Computed values

Ba2TaMnO6 (Fm-3m) was studied in r2SCAN+rVV10 (remark: not the ground state), where its net spin moment equals 0.4 Bohr magnetons per atom.
Within DFT (LDA), TaNiCu2 (P4mm) is found to have a formation energy of 0.0 eV per atom.
Within MACE-MPA-0 (machine-learned potential), cubic Cd2Ir (Fm-3m, No. 225) (remark: without LO-TO splitting) is found to have an ω_max(Γ) of 130 cm⁻¹.
Within DFT (r2SCAN), rhombohedral SnInAlSrO6 (R3, No. 146) (-1% isotropic strain within the (11-20) plane) is found to have a volume per atom of 14 Å³/atom.
tetragonal InZnNbHf (P4mm, No. 99) was studied in hybrid DFT (HSE06), where its formation energy equals -0.1 eV per atom.
rhombohedral V2TaC2 (R-3m, No. 166) was studied in DFT-PBEsol, where its ab-plane ρ × λ equals 10.44 10⁻¹⁶ Ω m², its c-axis resistivity scaling figure of merit (ρ0λ) equals 9.916 10⁻¹⁶ Ω m², its Voigt-Reuss-Hill Poisson ratio ν_VRH equals 0.267, its longitudinal sound speed in the polycrystalline material equals 6.871 km s⁻¹, its transverse sound velocity vt of the polycrystalline aggregate equals 3.876 km s⁻¹ and its Debye temperature from elastic wave velocities equals 579.3 K.
Within HSE06+D3(BJ), monoclinic Bi4SOSe2Cl4 (Cm, No. 8) (+4.5% strain along the [001] axis, no transverse cell relaxation) is found to have a calculated band-gap energy of 2.2 eV.
orthorhombic AlGa2In3As6 (Pmm2, No. 25) was studied in B3PW91, where its calculated band-gap energy equals 1.2 eV.
monoclinic Zn2PtPdIr2Ca4 (Cm, No. 8) was studied in DFT-PBEsol, where its formation energy equals -0.6 eV per atom.
Rb2AgCuTe2 (P-6m2) was studied in DFT (r2SCAN), where its volume per atom equals 33 Å³/atom.
tetragonal AlFeLa2O6 (I4/m, No. 87) (-1.5% isotropic strain within the (001) plane) was studied in PBEsol+U (remark: not the ground state), where its net spin moment equals 0.5 Bohr magnetons per atom.
rhombohedral ordered In0.75Al0.25P0.25As0.75 (R3m, No. 160) (ε_[1-100] = +3%, uniaxial) was studied in MACE-MPA-0 (machine-learned potential), where its volume per atom equals 28 Å³/atom.
Ba4GeP (P4/mmm) (+1.8% shear strain between [110] and [001]) was studied in DFT-PBEsol, where its lowest zone-center optical phonon frequency (negative if imaginary) equals 32.08 cm⁻¹.
Within DFT-PBEsol, Mg2AuZn3 (R-3m) is found to have a volume per atom of 16 Å³/atom.
Within DFT-PBEsol, tetragonal RhLaSi (P4/nmm, No. 129) is found to have a formation energy of -1.0 eV per atom.
Within SevenNet-0 (machine-learned potential), cubic Ni4PdSc (F-43m, No. 216) (ε_[110] = +1.5%, uniaxial) is found to have a lowest zone-center optical phonon frequency (negative if imaginary) of 80.61 cm⁻¹.
orthorhombic TiAg2Cs2S4 (C222, No. 21) was studied in DFT-PBEsol, where its CBM effective mass equals 0.68 mₑ.
tetragonal TiHf2Sb (P4/mmm, No. 123) was studied in TPSS, where its net spin moment equals 0.1 Bohr magnetons per atom.
Within PET-OMAD-S+D3(BJ) (machine-learned potential), rhombohedral ordered Mg0.2Zn0.8Se (R3m, No. 160) is found to have a B0 of 63 GPa.
GaAlN2 (R3m) (+1% uniaxial strain along [11-20]) was studied in PET-OMat-S (machine-learned potential), where its volume per atom equals 11 Å³/atom.
tetragonal AuIrHf4 (P4/mmm, No. 123) (ε_[001] = +3%, uniaxial) was studied in DFT-PBEsol, where its calculated band-gap energy equals 0.0 eV.
tetragonal ordered HgSe0.25Te0.75 (I-42m, No. 121) was studied in r2SCAN+D3(BJ)-ATM, where its formation energy equals -0.2 eV per atom.
Within DFT (LDA), orthorhombic Sn2Ni3Cu3 (Fmmm, No. 69) is found to have a density of electronic states g(E) within roughly 0.4 eV on either side of the Fermi level of 0.508 states/eV per atom.
tetragonal ZnCd2CaTe4 (I-4, No. 82) was studied in DFT-PBEsol, where its B0 equals 38 GPa.
orthorhombic lanthanum scandium oxide (Pnma, No. 62) (+0.8% isotropic strain within the (001) plane) was studied in DFT (r2SCAN), where its calculated band-gap energy equals 4.5 eV. As measured, unstrained LaScO3 (Pnma) has a band gap of 6.0 eV (onset of optical conductivity).
HgZn4S5 (I-4) (-0.8% biaxial strain in the (001) plane) was studied in DFT (r2SCAN), where its lowest zone-center optical phonon frequency (negative if imaginary) equals 55.08 cm⁻¹, its average electronic part of the relative permittivity equals 5.964 and its long-wavelength index of refraction (isotropic average) equals 2.442.
monoclinic MoHf2 (C2/m, No. 12) was studied in TASK, where its calculated band-gap energy equals 0.0 eV.
LaLuV2O8 (I-4m2) (-0.5% biaxial strain in the (001) plane) was studied in DFT (r2SCAN), where its lowest zone-center optical phonon frequency (negative if imaginary) equals 67.04 cm⁻¹, its average electronic part of the relative permittivity equals 4.059, its long-wavelength index of refraction (isotropic average) equals 2.015 and its birefringence n∥ − n⊥ relative to the optic axis equals 0.187.
Within DFT (r2SCAN), cubic BaTiF6 (barium fluorotitanate) (Fm-3m, No. 225) is found to have a calculated lowest direct band-gap energy E_dir of 5.540 eV.
Within hybrid DFT (HSE06), Ir2Cu2Ag (C2/m) is found to have a calculated band-gap energy of 0.0 eV.
tetragonal Ga2Pb3O6 (I4/mmm, No. 139) was studied in DFT-PBEsol, where its calculated lowest direct band-gap energy E_dir equals 1.504 eV.
cubic VRhBa2O6 (Fm-3m, No. 225) was studied in hybrid DFT (HSE06), where its volume per atom equals 12 Å³/atom.